Computed values

CaSr₂NAs [P4/mmm] | HSE06 | computed min. direct gap: 0.938 eV
PtFeBaP₂ [F222], -4.5% uniaxial deformation along [110] | HSE12 | computed band gap Eg: 0.0 eV
BiNiNb₂ [P2₁/m] | r²SCAN | lattice parameter a: 6.043 Å | b: 3.697 Å | lattice constant c: 6.839 Å | mass density: 10.29 g cm⁻³ | average distance from each atom to its closest neighbor: 2.603 Å | ∠(a, c) of the conventional cell: 106.7 degrees
Al₂CuCoIr₂ [P4mm] | PBEsol | ΔHf: -0.5 eV per atom
VTa₂O₆ [P4₂/mnm] | PBEsol (remark: not the ground state) | mean atomic volume: 11 Å³/atom; vs measured: volume 11.05 Å³/atom (diffraction)
AlAgMg₂S₄ [Ama2] | r²SCAN | mean atomic volume: 22 Å³/atom
AlCr₂TiC₂ [P6₃/mmc] | MACE-MPA-0 (machine-learned potential) | bulk modulus: 210 GPa
CuV3O8 [C2/m] | PBEsol (remark: doubtful: the result may have an error that comes from the set-up or the analysis) | magnetization M: 0.0 μ_B/atom
InCaF₆ [Fm-3m] | SCAN | computed band gap Eg: 0.0 eV
C₁₂H₃₆Cl₁₂O₆S₆Tc₃ [P-1] | LDA | magnetization M: 0.1 μ_B/atom
Al₂Ni₄HfSc [P-6m2] | TM | mean atomic volume: 14 Å³/atom
SnPb₆STe₆ [R3m] | r²SCAN (remark: doubtful) | conduction-band effective mass: 0.15 m_0
Pd₂ZrLi [P6₃/mmc] | r²SCAN+SOC | mean atomic volume: 17 Å³/atom
Ti₃C₂Si MAX phase | r²SCAN | lattice parameter a: 3.067 Å | lattice constant c: 17.68 Å | mass density: 4.511 g cm⁻³ | average distance from each atom to its closest neighbor: 2.205 Å | min. C–1NN distance: 2.087 Å | largest C–ligand distance in the first coordination shell: 2.186 Å; vs measured: a = 3.067, c = 17.671 Å (312 MAX phase), density 4.53 g/cm³ (theoretical (full) density)
Ni₂PdPt₂Fe₅ [P4/mmm], ε_biax = -1.2% in the (100) plane | MACE-MPA-0 (machine-learned potential) | mean atomic volume: 13 Å³/atom
ilmenite TiNiO₃, -2% uniaxial deformation along [0001] | rigid-ion Morse (force field) | mean atomic volume: 10 Å³/atom; vs measured: unstrained TiNiO3 (R-3): volume 10.08 Å³/atom (diffraction)
ZnCrTa₂ [P4/mmm] | HSE06 | mean atomic volume: 15 Å³/atom
ordered Sr₀.₅Ca₀.₅P₂ [C2], at p = 3 GPa | r²SCAN | lattice parameter a: 6.581 Å | b: 5.438 Å | lattice constant c: 7.370 Å | mass density: 3.300 g cm⁻³ | average distance from each atom to its closest neighbor: 2.438 Å | min. Ca–1NN distance: 2.828 Å
NiCoHfSc [F-43m], +2.25% shear, axes [001] and [110] | PBEsol | DOS within ~0.2 eV of EF: 0.848 states/eV per atom | mean Fermi velocity ⟨vF⟩: 4.117 10⁵ m/s | strain energy: 1.311 meV/atom | tangential stress: 1.251 GPa
MnLiTl₂H₆ [P-3m1], in the unit cell of Cs₂LiMnH₆ | MS-B86bl | computed band gap Eg: 0.0 eV
ordered Li₄Sn₀.₅Si₀.₅O₄ [Amm2] | r²SCAN | ΔHf: -2.3 eV per atom
Ni₈N [Fm-3m], ferromagnetic (001) planes stacked antiferromagnetically | PBEsol | mean atomic volume: 10 Å³/atom
Ga₆N₂P₃As [P3m1], +4.5% shear, axes [1-100] and [0001] | MN15 | computed band gap Eg: 1.3 eV
Y₄CGa₂ [I4/mmm] | SevenNet-0 (machine-learned potential) (remark: doubtful: it relaxed to a cell whose proportions differ from the given one's by over 8%) | mean atomic volume: 25 Å³/atom